Simulation summary

crystal	symmetry	method	volume [Å³ per atom]	observed
otavite (CdCO3)	R-3c	DFT (PBEsol)	11	volume = 11.39 Å³/atom (diffraction)
SbO2F	P42/mmc	SevenNet-0 (machine-learned potential)	15	-
Ni$_2$Fe$_3$	C2/m	MACE-MPA-0 (machine-learned potential)	12	-
Pb4SnSe4Te	R3m	DFT (PBEsol)	29	-
V$_2$Nb$_3$TaC$_6$	C2/m	SevenNet-0 (machine-learned potential)	11	-
TiGeSi	F222	MACE-MPA-0 (machine-learned potential)	15	-
InLuLi$_2$	Fm$\bar{3}$m	SevenNet-l3i5 (machine-learned potential)	19	-
tin dioxide (SnO$_2$)	P3$_1$21	DFT (PBEsol)	16	SnO2 (P42/mnm): volume = 11.92 Å³/atom (diffraction)
GeSiO$_4$	Pmn2$_1$	MACE-MPA-0+D3(BJ) (machine-learned potential)	9	-
Ga2Al3NP4	Cm	SevenNet-0 (machine-learned potential)	19	-
orthorhombic NiGe	Pnma	DFT (PBE)	14	volume = 13.40 Å³/atom (diffraction)
AlGa$_2$In$_2$As$_5$	Cm	DFT (PBEsol)	25	-
yttrium oxide (Y$_2$O$_3$)	R$\bar{3}$c	DFT-LDA	14	Y2O3 (Ia-3): volume = 15.07 Å³/atom (298 K, diffraction)
Mo$_2$W$_2$S$_2$Te$_5$Se	Pm	PBE+D3(BJ)	22	-
orthorhombic tridymite (SiO2)	C2221	BKS (force field)	15	volume = 15.08 Å³/atom (diffraction)
Al$_2$GaIn$_3$P$_6$	P1	r2SCAN meta-GGA	23	-
Ru$_2$CaSrO$_6$	I$\bar{4}$2m	DFT (PBEsol)	12	-
InAlSc$_8$N$_{10}$	P2/m	DFT-LDA	11	-
Tl$_3$SiF$_7$	P4/mbm	DFT (PBEsol)	16	-
WTaO$_4$	Cmmm	DFT (PBE)	12	-
Al$_2$GaInO$_6$	Cm	DFT (PBEsol)	11	-
AgO4I	I-42m	PET-OMat-S+D3(BJ) (machine-learned potential)	16	AgO4I (I41/a): volume = 14.51 Å³/atom (diffraction)
SnMg$_4$SiO$_8$	F$\bar{4}$3m	SevenNet-0 (machine-learned potential)	11	-
AlSc$_3$In$_2$N$_6$	Cm	DFT (PBEsol)	11	-
GeSiC$_2$	I$\bar{4}$2d	SevenNet-l3i5 (machine-learned potential)	11	-
Sn$_2$TiSi$_3$O$_{12}$	P2	SevenNet-0+D3(BJ) (machine-learned potential)	15	-
BiSbSe$_2$Te	R3m	r²SCAN+D3(BJ)	30	-
SnSiO4	Cmmm	DFT (PBE)	10	-
GaAl$_4$As$_2$Sb$_3$	Cm	r2SCAN meta-GGA	27	-
BaSrTi2O6	I4mm	SevenNet-0 (machine-learned potential)	13	-
HfTiCN	P4/mmm	PET-OMat-S (machine-learned potential)	11	-
AlGaAsN	Cm	DFT (PBEsol)	16	-